DFT (r2SCAN) predicts that HfZrC in P3m1, No. 156 has a cell parameter a of 3.304 Å, a unit-cell edge length c of 5.380 Å, a ρ of 9.199 g/cc and a nearest-neighbor distance averaged over all atoms of 2.282 Å. DFT (r2SCAN) predicts that Rb2KAu3Bi2 in R-3m, No. 166 has an enthalpy of formation of -0.4 eV atom⁻¹. DFT (r2SCAN) predicts that K3AuC4N4 in R3c has a frequency of the lowest Γ-point optical mode (negative values denote imaginary frequencies) of 33.18 cm^-1, a ⟨ε_∞⟩ of 2.562, a static refractive index n(0) averaged over directions of 1.601 and an optical anisotropy Δn (n_e − n_o) of -0.021. SOGGA predicts that In4AlAs2Sb3 in Imm2 has a volume per atom of 30 Å^3/atom. Measurements on unstrained KF (Fm-3m) find a volume of 19.11 Å³/atom (diffraction). hybrid DFT (HSE06) gives KF in Fm-3m, No. 225 (+1.6% biaxial strain in the (111) plane) a volume per atom of 20 Å^3/atom. PET-OMat-S+D3(BJ) (machine-learned potential) gives Ga2BiAs in P-4m2, No. 115 a volume per atom of 27 Å^3/atom. When AlH3 (hexagonal, R-3c) is measured, the formation enthalpy is -12 kJ/mol (298.15 K). HSE06+D3(BJ) predicts that AlH3 in Immm, No. 71 (remark: doubtful: it includes the strain energy of another functional's geometry) has an enthalpy of formation of 0.0 eV atom⁻¹. DFT (r2SCAN) predicts that Sc2RuCo in P4/mmm, No. 123 has a phonon resistivity ρ_ph perpendicular to c at room temperature of 4.866 micro-ohm cm, a phonon-limited electrical resistivity ρ_c at room temperature of 4.083 micro-ohm cm, an electron-phonon coupling strength λ of 0.121 and an electron mean free path at room temperature of 26.96 nm. PET-OMAD-S (machine-learned potential) gives CuPb2P3 in Imm2, No. 44 a G_VRH of 18.95 GPa, a Young's modulus E in the Hill approximation of 51.50 GPa, a Hill-averaged Poisson ratio of 0.359, an isotropic aggregate V_P of 3.617 km/s, an isotropic aggregate V_S of 1.698 km/s and a Debye temperature from elastic constants of 197.2 K. AM05+SOC gives Li3Hf2ZrSe6 in P-31m, No. 162 a computed band gap of 0.0 eV. DFT-PBEsol predicts that Pb3SnO6 in R-3, No. 148 (at 6 GPa) (remark: without LO-TO splitting) has a highest Γ-point phonon frequency of 692 cm^-1. hybrid DFT (HSE06) predicts that Cd2Zn3Se3Te2 in R3m, No. 160 (+0.5% biaxial strain in the (11-20) plane) has a computed direct band gap of 0.869 eV, a total energy per atom referenced to zero strain of 0.410 meV atom⁻¹ and an average in-plane stress (tensile positive) of 0.465 GPa. HSEsol predicts that Ir2Si in I4/mmm (on the lattice of Pt2Si) (remark: without LO-TO splitting) has a highest Γ-point phonon frequency of 360 cm^-1. GW (G₀W₀@r²SCAN) gives Ba3Sc4O9 in R-3 a computed direct band gap of 5.382 eV. MACE-MPA-0+D3(BJ) (machine-learned potential) gives Se4O9 in R-3, No. 148 a bulk elastic modulus of 34 GPa. MACE-MPA-0 (machine-learned potential) predicts that CaTl2I4 in C2/m, No. 12 (remark: doubtful: it relaxed to a cell whose proportions differ from the given one's by over 8%) has a bulk elastic modulus of 9 GPa.